Simulation summary

formula, space group, case, functional, average volume per atom [A^3/atom], observed
monoclinic ordered HfTe0.25Se0.75, C2, +0.8% biaxial strain in the (010) plane, PBEsol, 20.1, -
Rb2Li2ZrS4, P1, -, PBEsol, 26.0, -
orthorhombic O2S, Aea2, -1% uniaxial strain along [010], HSE06+D3, 18.9, "unstrained O2S (Aea2): volume = 18.45 Å³/atom (143 K, diffraction)"
rhombohedral CuF6Mo, R-3, -, r2SCAN, 12.7, -
wurtzite ZnSe, P63mc, -2.25% uniaxial strain along [1-100], HSE06, 23.0, unstrained ZnSe (P63mc): volume = 22.39 Å³/atom (diffraction)
trigonal ordered In0.75Ga0.25Se, P3m1, -, PET-OMat-S+D3(BJ) (machine-learned potential), 28.1, -
Pb2SnS3, Pmmn, -0.5% biaxial strain in the (001) plane, LDA, 24.5, -
Zn2HgS2Te, Cm, -, PBEsol, 23.8, -
tetragonal Fe6Ni7Pt, P4/mmm, at 6 GPa, PBEsol, 10.9, -
rhombohedral CrN4Ta2Ti, R3m, -, PET-OMat-S (machine-learned potential), 10.0, -
tetragonal GeInMn, I4mm, -, r2SCAN, 18.9, -
rhombohedral RhSc2V3, R-3m, -, r2SCAN, 16.3, -
3C-SiC, F-43m, +2% biaxial strain in the (111) plane, PBEsol, 10.7, unstrained SiC (F-43m): volume = 10.35 Å³/atom (diffraction)
orthorhombic PdSi, -, at 3 GPa, optPBE-vdW, 15.0, PdSi (Pnma) at ambient pressure: volume = 14.65 Å³/atom (diffraction)
orthorhombic As2Ga3In2Sb3, Imm2, -, r2SCAN, 28.7, -
cubic AsBi2Mg6N, Fm-3m, -, PBEsol, 20.5, -
trigonal Ba2NiPtSe6, P-3m1, -, PBEsol, 24.3, -
VCoSi, F-43m, -, r2SCAN, 13.0, "VCoSi (Pnma): volume = 12.23 Å³/atom (293 K, diffraction)"
cubic AlMg3Pd4, Im-3m, -, r2SCAN, 15.2, -
trigonal CMo2N3Nb2, P3m1, -, PBEsol, 10.4, -
orthorhombic CaNi2O3, Immm, -, r2SCAN, 10.5, -
hexagonal Al2CCd, P63/mmc, -, r2SCAN, 14.4, -
Cs3RbK2P2, P3m1, -, PBEsol, 39.4, -
rhombohedral AlB5N4P2, R3, -1% biaxial strain in the (0001) plane, GFN1-xTB (tight binding), 9.1, -